When the strontium scandium silver telluride SrScAgTe3 [Cmcm] is calculated with BLYP, the ΔE_f is -1.17 eV per atom.

We ran PET-OMat-S (machine-learned potential) on CsScSTe [R3m] and found that its elastic stiffness coefficient c44 is 21.80 GPa, its Poisson's ratio (Hill) is 0.250, its speed of sound (longitudinal, polycrystalline) is 3.775 km s⁻¹, its shear sound speed (polycrystalline) is 2.181 km s⁻¹ and its elastic-constant Debye temperature T_D is 229.4 K.

When the Y-Pd compound YPd [Cmcm] is calculated with HSE03, the softest optical mode frequency at q = 0 (negative if unstable) is 90.63 cm^-1.

When the hafnium zirconium boride HfZrB2 [Amm2] is calculated with LDA, the V/N is 12.6 Å³ per atom.

We ran r²SCAN+D3(BJ) on Na2LiWO3F3 [R3] and found that its ΔE_f is -2.76 eV per atom.

We ran HSE06 on TaWSe3Te [P3m1] (+3% biaxial strain in the (0001) plane, other dimensions held) and found that its electronic density of states near the Fermi level (within about 0.2 eV) is 0.376 states/eV per atom.

We ran PBEsol on the cobalt niobium oxide CoNbO3 [R-3] (remark: not the ground state) and found that its G_Hill is 18.03 GPa, its polycrystalline Young's modulus (Hill) is 52.20 GPa, its elastic stiffness coefficient c11 is 207.9 GPa, its elastic stiffness coefficient c12 is 170.4 GPa, its elastic stiffness coefficient c13 is 146.4 GPa and its elastic stiffness coefficient c33 is 176.5 GPa.

We ran r²SCAN on Si7C [Amm2] ([100]–[001] shear strain: +1.12%) and found that its mean NN distance is 2.142 angstrom, its shortest C–neighbor distance in the first coordination shell is 1.995 angstrom and its longest C bond length in the first coordination shell is 2.151 angstrom.

We ran r²SCAN on CaPtFeSi2 [I-4m2] and found that its electronic density of states near the Fermi level (within about 0.2 eV) is 0.365 states/eV per atom.

When Mg2CdZnSe2S2 [Amm2] is calculated with AM05, the V/N is 24.1 Å³ per atom.

When body-centered cubic Nb is calculated with LDA, the electronic density of states near the Fermi level (within about 0.2 eV) is 1.504 states/eV per atom and the average electron speed at the Fermi level is 5.698 10⁵ m/s.

We ran PBEsol on Fr2Ga2Sb2O [C2/m] and found that its ΔE_f is -0.71 eV per atom.

We ran rev-vdW-DF2 on Mo3S3Se2Te [Cm] (remark: doubtful) and found that its conduction-band effective mass is 0.65 m_e.

When the scandium indium nitride ScInN2 [Pmm2] is calculated with TASK, the conduction-band effective mass is 0.40 m_e.

When the titanium zinc silicide TiZn2Si [P4/mmm] is calculated with LDA, the electronic density of states near the Fermi level (within about 0.2 eV) is 0.308 states/eV per atom and the average electron speed at the Fermi level is 6.079 10⁵ m/s.

When the yttrium manganese cobalt germanide YMnCoGe2 [F222] is calculated with PBEsol+SOC, the electronic density of states near the Fermi level (within about 0.4 eV) is 0.761 states/eV per atom and the magnitude of the largest atomic orbital magnetic moment is 0.016 μB.

When the lithium silver gallium selenide LiAgGa2Se4 [I-4] is calculated with PBEsol (remark: doubtful), the mean clamped-ion dielectric constant is 7.510 and the directionally averaged long-wavelength refractive index is 2.740.

Measurements on unstrained BN (F-43m) find a volume of 5.91 Å³/atom (diffraction). When BN [F-43m] (+2.4% uniaxial strain along [001]) is calculated with TM, the V/N is 6.0 Å³ per atom.

We ran r²SCAN+D3(BJ) on ScHOSe [P2_1/m] and found that its conduction-band effective mass is 1.25 m_e.

We ran mTASK on P2S3 [Pnma] and found that its conduction-band effective mass is 0.49 m_e.

When the Ir-Ag-In compound IrAgIn2 [Pmmm] is calculated with BLYP (remark: doubtful: it includes the strain energy of another functional's geometry), the ΔE_f is 0.19 eV per atom.

When NbPtTl [F-43m] is calculated with PBEsol, the bulk modulus is 163 GPa.

We ran r²SCAN+D3(BJ) on the Ti-Rh-Zn-Al compound TiRh4Zn2Al [P4/mmm] and found that its electronic density of states near the Fermi level (within about 0.2 eV) is 0.205 states/eV per atom.

We ran SevenNet-l3i5 (machine-learned potential) on MoRu3 [P63/mmc] (remark: without LO-TO splitting) and found that its highest optical phonon frequency at Γ is 218 cm^-1.